formula & space group & system & theory & remark & result & experimental value \\
\hline
orthorhombic Ta$_{3}$N$_{5}$ & - & +1.6% biaxial strain in the (001) plane & PBE & - & distance from N to its farthest first-shell neighbor 2.300 Å; strain along the (001) plane normal -1.139 % & - \\
Ti2SiGe & C2/m & +2.4% biaxial strain in the (001) plane, other dimensions held & PBE & - & lowest optical-branch frequency at the BZ center (negative for an imaginary mode) 65.98 cm⁻¹ & - \\
B1 Ga1 Sb2 & P$\bar{4}$m2, tetragonal & at 4 GPa & BLYP & - & volume per atom 24 Å3/atom & - \\
MoNb2CN2 & P3m1 & - & r2SCAN & - & volume per atom 11 Å3/atom & - \\
B1 LiF & - & +0.5% uniaxial strain along [001] & PBE & - & ρ 2.570 g/cc; mean NN distance 2.027 Å; minimum first-shell distance around Li 2.027 Å; distance from Li to its farthest first-shell neighbor 2.040 Å; average strain perpendicular to the loading direction -0.142 % & unstrained LiF (Fm-3m): density = 2.639 g/cm³ (single crystal, 298 K) \\
Au1 Pt1 Sn8 & C222, orthorhombic & - & PBEsol & - & theoretical band gap E$_{g}$ 0.0 eV & - \\
Se4 Sn1 Zr1 & P$\bar{3}$m1, trigonal & +2.4% biaxial strain in the (0001) plane & MACE-MPA-0+D3(BJ) (machine-learned potential) & - & E$_{strain}$ 10.42 meV/atom; mean biaxial stress (tension positive) 2.635 GPa & - \\
Ti2RuAl & P4/mmm & - & MACE-MPA-0 (machine-learned potential) & - & enthalpy of formation -0.5 eV per atom & - \\
F4 Ga1 Li1 & P$\bar{4}$3m, cubic & - & rSCAN & - & volume per atom 12 Å3/atom & - \\
zinc-blende SiGe & F$\bar{4}$3m, cubic & - & GFN1-xTB (tight binding) & - & volume per atom 23 Å3/atom & - \\
Te2TiO6 & P21/c & - & MACE-MPA-0 (machine-learned potential) & - & enthalpy of formation -1.9 eV per atom & - \\
Zr3Ge3N8 & R3 & +1% biaxial strain in the (0001) plane & PBEsol & - & electron band mass 2.00 m₀ & - \\
Au1 O2 & Fd$\bar{3}$m, cubic & - & rVV10 & - & volume per atom 17 Å3/atom & - \\
Co1 Cu2 Ti1 & P4mm, tetragonal & +1% biaxial strain in the (001) plane & MACE-MPA-0 (machine-learned potential) & - & volume per atom 13 Å3/atom & - \\
stishovite (SiO$_{2}$) & - & +4.5% uniaxial strain along [110] & PBEsol & - & ε(0) 15 & unstrained SiO2 (phase not stated): static permittivity = 4 (298 K) \\
Al1 Ga1 N2 & P3m1, trigonal & -0.8% biaxial strain in the (11-20) plane & PBE0@PBE & - & theoretical band gap E$_{g}$ 4.6 eV & - \\
Au1 Cr4 In1 Te8 & F$\bar{4}$3m, cubic & - & LDA & - & density of states within about 0.4 eV of the Fermi energy 0.326 states/eV per atom; near-E$_{F}$ spin polarization 33.23 %; max. atomic spin moment m$_{s}$ 2.942 Bohr magnetons & - \\
TiVO3 & R-3 & +2% biaxial strain in the (0001) plane, other dimensions held & SevenNet-0 (machine-learned potential) & not the ground state & E$_{strain}$ 8.934 meV/atom; mean biaxial stress (tension positive) 6.358 GPa & - \\
cubic perovskite BaTiO$_{3}$ & - & +0.75% shear strain between [001] and [110] & rigid-ion Morse (force field) & - & E$_{strain}$ 0.294 meV/atom; shear stress τ 0.979 GPa & - \\
Cd1 S3 Zn2 & R3, rhombohedral & - & Stillinger-Weber (force field) & - & volume per atom 21 Å3/atom & - \\
Ba1 S2 Sn1 & P2$_{1}$/c, monoclinic & -1% uniaxial strain along [010] & r2SCAN & without LO-TO splitting & ω$_{max}$(Γ) 292 cm⁻¹ & - \\
Al1 Ga3 P4 & P3m1, trigonal & - & GLLB-SC & - & theoretical band gap E$_{g}$ 2.4 eV & - \\
hexagonal NiSe & - & - & PBE & - & ρ 7.383 g/cc; mean NN distance 2.504 Å; cell length a 3.701 Å; c lattice constant 5.220 Å; average distance from the Ni site to its 6 nearest neighbors 2.504 Å & density = 7.2 g/cm³ (hexagonal, 298 K), a = 3.66, c = 5.35 Å (NiAs type) \\
wurtzite ZnTe & P63mc & +1% biaxial strain in the (0001) plane & PBE+D3(BJ) & - & theoretical band gap E$_{g}$ 1.3 eV & ZnTe (P63mc): band gap = 2.3 eV (nanostructure, micro-photoluminescence of single nanowires at room temperature) \\
Cl2 Mn1 & C2/m, monoclinic & -3% biaxial strain in the (001) plane & rev-vdW-DF2 & - & distance from Cl to its farthest first-shell neighbor 2.506 Å; strain along the (001) plane normal 2.263 % & - \\
Rb2 Te1 & P6$_{3}$/mmc, hexagonal & - & SCAN & - & electron band mass 0.26 m₀ & - \\
MnSnCl6 & R3 & +2% biaxial strain in the (0001) plane & LDA & - & theoretical band gap E$_{g}$ 1.1 eV & - \\
Mo1 Ta2 Zn1 & Fm$\bar{3}$m, cubic & - & PBEsol & - & lowest optical-branch frequency at the BZ center (negative for an imaginary mode) 118.5 cm⁻¹ & - \\
Cr2 Mo1 N4 W1 & Pmm2, orthorhombic & +0.75% biaxial strain in the (001) plane & SevenNet-0 (machine-learned potential) & - & E$_{strain}$ 2.076 meV/atom; mean biaxial stress (tension positive) 4.725 GPa & - \\
SnSi3O8 & P3 & +3% biaxial strain in the (0001) plane, other dimensions held & PBEsol & - & electron band mass 0.77 m₀ & - \\
cubic perovskite PbSnO$_{3}$ & - & - & PET-OMAD-S (machine-learned potential) & - & B$_{0}$ 156 GPa & - \\
Ba3 O9 Ti2 Zr1 & Amm2, orthorhombic & +3% biaxial strain in the (100) plane & WC & - & theoretical E$_{g}$^dir 3.363 eV & - \\